When F5Mg2Na (#65) is calculated with r²SCAN, the computed smallest direct band-gap energy Eg,dir is 7.33 eV.
When LaO6W2 (#123) is calculated with r²SCAN, the maximum atomic magnetic moment μ_max is 0.29 μ_B, the μ_0M_s is 0.00 T, the magnitude of the spin polarisation P at the Fermi energy is 0.0 % and the lowest energy among non-FM spin configurations, referenced to FM is -27 meV per magnetic atom.
Experimentally, BaSi2 (P-3m1) has a volume of 25.20 Å³/atom (diffraction). When trigonal BaSi2 (P-3m1) is calculated with PBEsol, at 300 K with vibrations, the finite-temperature volume V at room temperature (DFT-PBEsol, vibrations included) is 24.75 Å3/atom.
When Ge(NH3)F2 (Cm) is calculated with HSE06+D3, the computed smallest direct band-gap energy Eg,dir is 5.54 eV, the ρ is 2.60 g/cm3 and the decomposition energy ΔEd (compound minus competing phases) is 104 meV atom⁻¹.
We ran r2SCAN+rVV10 on AsRhSe (#198) and found that its formation energy per atom is -0.68 eV/atom.
We ran r2SCAN+rVV10 on B4Os3Pr2Rh3 (#191) and found that its ρ is 12.31 g/cm3, its decomposition energy ΔEd (compound minus competing phases) is 86 meV atom⁻¹ and its DOS(EF) is 0.52 per eV per atom.
We ran r²SCAN on C3Co2N6 (#167) and found that its volume is 9.7 Å3/atom.
When Bi3S4 (#11) is calculated with r²SCAN, the ρ is 6.42 g/cm3, the decomposition energy ΔEd (compound minus competing phases) is 115 meV atom⁻¹, the cohesive energy is 2.96 eV/atom and the DOS(EF) is 0.27 per eV per atom.
When Be2RhZr (#225) is calculated with r²SCAN, the volume is 12.8 Å3/atom.
When rubidium metazirconate (#63) is calculated with r²SCAN, the net spin moment is 0.00 μ_B/atom.
We ran r²SCAN on KAlTiO4 (P63) and found that its computed smallest direct band-gap energy Eg,dir is 5.37 eV.
When MgPt5Se (P4/mmm) is calculated with r²SCAN, the volume is 16.2 Å3/atom.
When Rb3In8 (I4/mmm) is calculated with r2SCAN+rVV10, the formation energy per atom is -0.21 eV/atom.
Experiment gives NaNO3 (R-3c) a static permittivity of 5.2 (293 K). We ran r²SCAN on nitrate of soda (#9) and found that its static relative permittivity is 5.2.
We ran Boltzmann equation in PET-MAD, on a structure that the potential relaxed and DFT didn't on Zn2Pt3O8 (R-3m) (temperature: 300) and found that its mean LTC at room temperature (phonon Boltzmann equation, machine-learned force field) is 23.09 W/m·K, its phonon thermal conductivity in the direction of highest conductivity at room temperature from Boltzmann transport calculations with an ML potential is 31.35 W/m·K, its MLIP-BTE phonon thermal conductivity at room temperature, minimised over all directions is 6.59 W/m·K, its highest-to-lowest directional ratio of lattice thermal conductivity κl at room temperature obtained by solving the BTE with a machine learning potential (MLP) is 4.76, its directionally averaged lattice thermal conductivity κL of the isotopically pure crystal at room temperature from the phonon BTE with an ML potential is 23.53 W/m·K and its mean frequency-normalised phonon linewidth at room temperature from MLIP-based Boltzmann transport is 1.3 %.
We ran r²SCAN on Hf3NiTe2Zr3 (#107) and found that its computed energy band gap is 0.00 eV.